DFT results

## Na4SnS4 [P-421c], (001) surface, 13.9 Å film
HSE06@PBE results
theoretical smallest direct gap: 3.110 eV

## monoclinic ordered Sb<sub>2</sub>S<sub>1.5</sub>Te<sub>1.5</sub> [C2/m, monoclinic]
HSE06+D3(BJ) results
theoretical smallest direct gap: 0.645 eV

## (11-20) 2H-GaSb surface, 8.5 Å slab
PBE+D3 results
theoretical smallest direct gap: 1.323 eV
expt.: GaSb (P63mc): band gap = 0.84 eV (nanostructure, monochromated valence EELS onset)

## tetragonal GeS2 [I-42d], (110) surface, 9.8 Å film
HSE06 results
theoretical smallest direct gap: 3.086 eV

## tetragonal BaO2 [I4/mmm], (001) surface, 3.4 Å film
HSE06@PBE results
theoretical smallest direct gap: 4.600 eV

## Ba2LaNbO6 [C2/m], (010) surface, 9.2 Å film
PBE results
theoretical smallest direct gap: 2.061 eV

## monoclinic Ge<sub>4</sub>S<sub>2</sub>SeTe [Cm, monoclinic], nanosheet, 1L nanosheet
LDA results
theoretical smallest direct gap: 0.974 eV

## delafossite LaCuO2 [R-3m], (11-20) surface, 9.6 Å film
HSE06 results
theoretical smallest direct gap: 3.348 eV

## (11-20) rhombohedral KO<sub>3</sub>Br surface [R3m, rhombohedral], 8.9 Å slab
HSE06 results
theoretical smallest direct gap: 5.859 eV

## (11-20) rhombohedral ordered Hg<sub>0.5</sub>Zn<sub>0.5</sub>Se surface [R3m, rhombohedral], 10.4 Å slab
HSE06 results
theoretical smallest direct gap: 1.709 eV

## (100) orthorhombic In<sub>3</sub>P<sub>2</sub>As surface [Imm2, orthorhombic], 8.3 Å slab
revPBE results
theoretical smallest direct gap: 1.287 eV

## Cs2Ga2Br3Cl3 [Fmm2], (110) surface, 11.3 Å film
PBEsol results
theoretical smallest direct gap: 0.966 eV